With PET-OMat-S (machine-learned potential), we obtain for Fe5B2Si (space group I4/mcm) (+0.75% uniaxial strain along [001]) a V/N of 10 Å³ per atom.

With r2SCAN, we obtain for PdNiGeSi (space group Pm) (+4.5% biaxial strain in the (001) plane) a V/N of 15 Å³ per atom.

Calculations on InScN2 (space group P4/mmm) with LDA yield a V/N of 12 Å³ per atom.

Calculations on KNbO3 (space group Amm2) with PBEsol yield a V/N of 13 Å³ per atom. When it is measured, the volume is 12.94 Å³/atom (diffraction).